Simulation summary

formula, symmetry, system, functional, remark, result, measured
defect chalcopyrite HgIn2Te4, I-4, on the r2SCAN+rVV10 structure, HISS, -, theoretical least direct gap 1.57 eV, "band gap = 0.86 eV (defect chalcopyrite (uncertain), 298 K)"
TlAsSe2, P2_1/c, -, BLYP, it relaxed far from the starting structure, lattice constant a 6.773 Å; lattice constant b 29.484 Å; lattice constant c 13.952 Å; cell angle β 112.80 degrees, -
galaxite (MnAl2O4), -, -, SCAN, -, theoretical least direct gap 3.17 eV, -
K2ZnSn2Se6, P4/ncc, -, DFT (r2SCAN), -, lattice constant a 8.290 Å; lattice constant c 19.695 Å, "a = 8.151, c = 19.57 Å (293 K, diffraction)"
Na2Ti3O7, P2_1/m, -, hybrid DFT (HSE06), -, formation energy -2.89 eV per atom, "formation enthalpy = -3481.9 kJ/mol (monoclinic, 298 K)"
claudetite (As2O3), -, -, BLYP, it relaxed far from the starting structure, lattice constant a 4.803 Å; lattice constant b 19.889 Å; lattice constant c 7.390 Å; cell angle β 126.87 degrees, "a = 4.546, b = 13.001 Å (X-ray diffraction, on the paper's own axes)"
wolframite NiWO4, -, -, BLYP, -, static dielectric constant 20.7, "static permittivity = 17.4 (298 K, epsilon11 component, 5-500 kHz)"
monoclinic NaNiO2, -, -, revPBE+D3, -, elastic constant C33 193 GPa; elastic constant C44 69.0 GPa; elastic constant C66 79.1 GPa, -